Computed values

| formula | space group | case | experimental value | method | remark | result |
|---|---|---|---|---|---|---|
| Mg2HgZnO4 | P4mm | +3.6% shear strain between [110] and [001] | - | DFT (PBE) | doubtful | DOS within ~0.2 eV of E$_F$ 0.034 states/eV per atom |
| GaAlN2 | P3m1 | - | - | DFT-LDA | - | average electron effective mass 0.26 m_e |
| AlGa$_2$As$_3$ | P3m1 | ε$_{biax}$ = +1.2% in the (0001) plane | - | PW91 | - | hole effective mass m$_h$* harmonically averaged over directions 0.145 m_e |
| t-tellurium | - | -2.25% uniaxial deformation along [11$\bar{2}$0] | - | DFT (PBEsol) | - | E$_{strained}$ − E$_{unstrained}$ 1.802 meV atom⁻¹; uniaxial stress (tension positive) -0.808 GPa |
| dicopper tin trisulfide | Cm | +2% uniaxial deformation along [100] | unstrained Cu2SnS3 (cubic, F-43m): density = 4.68 g/cm³ (directly measured) | r2SCAN meta-GGA | - | unit cell dimension a 6.797 Å; unit-cell edge length b 11.42 Å; unit-cell parameter c 6.652 Å; calculated density 4.689 g/cm^3; avg. NN distance r$_{NN}$ 2.309 Å; minimum distance from S to its nearest neighbors 2.250 Å |
| VMnB8 | P2/m | - | - | DFT (PBE) | doubtful | DOS within ~0.2 eV of E$_F$ 0.158 states/eV per atom |
| VSTe | P-3m1 | on the lattice of MoSTe | - | DFT-LDA | - | magnetic moment 0.08 Bohr magnetons per atom |
| Si2N2O | Cmc21 | +1% uniaxial strain along [001] | unstrained Si2N2O (sinoite, Cmc21): refractive index = 1.855 (at 589 nm, greatest principal value) | DFT (PBEsol) | - | min. optical phonon freq. at Γ (imag. as negative) 168.5 cm⁻¹; average ε$_∞$ 3.389; zero-frequency electronic refractive index (directional average) 1.841 |
| HfSnO4 | P2/c | - | - | DFT (PBE) | - | average electron effective mass 0.42 m_e |
| boron phosphide | F$\bar{4}$3m | lattice parameters set to BAs values | unstrained BP (zincblende, F-43m): static permittivity = 11 (300 K) | r2SCAN+D3(BJ)-ATM | - | static dielectric constant ε$_0$ 8.9 |
| platinum disulfide | - | two-dimensional crystal | - | DFT (PBEsol) | - | valence band maximum below the vacuum level 6.33 eV |
| NbW$_3$Si$_8$ | P2/m | - | - | PET-OMAD-S (machine-learned potential) | - | min. optical phonon freq. at Γ (imag. as negative) 135.6 cm⁻¹ |
| Pb2CdTe3 | P-3m1 | - | - | r2SCAN meta-GGA | - | bulk modulus K 46 GPa |
| Al$_2$Ga$_2$SbAs$_3$ | Fmm2 | - | - | r2SCAN meta-GGA | - | theoretical direct band gap 1.121 eV |
| Si$_3$CGe$_2$ | Imm2 | ε$_{biax}$ = +4.5% in the (001) plane | - | DFT (PBEsol) | - | longest C–X distance (X = first-shell neighbor) 2.108 Å; (001) out-of-plane strain -3.941 % |
| Lu4InNbO10 | Cc | - | - | DFT (PBE) | - | V/N 15.7 Å³ per atom |
| NiAs-type titanium monoantimonide | - | starting from the P63/mmc structure | formation enthalpy = -140.6 kJ/mol (combustion calorimetry) | DFT (PBE) | - | E$_{form}$ -0.47 eV per atom |
| Bi$_2$PbSe$_4$ | - | two-dimensional crystal, uniaxial strain of +2% in the sheet plane, transverse to the shortest primitive vector | - | SCAN | - | electron affinity (EA) 5.13 eV |
| Ga$_2$YLaO$_6$ | P4/mmm | - | - | RPBE | doubtful | hole effective mass m$_h$* harmonically averaged over directions 2.010 m_e |
| AlB$_5$N$_6$ | Amm2 | - | - | PBE+D3(BJ) | - | average electron effective mass 0.65 m_e |
| MoWS$_4$ | P$\bar{3}$m1 | - | MoWS4 (alloy, P63/mmc): band gap = 1.4 eV (photoluminescence at ambient conditions) | GW (G0W0 from PBE) | - | theoretical energy band gap 1.33 eV |
| GaInCu$_2$O$_4$ | P2/m | - | - | r2SCAN+D4 | - | Debye temperature derived from elastic moduli 404.6 K |
| Tl3SbTe3 | R3m | - | - | rSCAN | - | theoretical energy band gap 0.79 eV |
| Li2SbNbO6 | R-3 | - | - | MACE-MPA-0 (machine-learned potential) | - | V/N 11.0 Å³ per atom |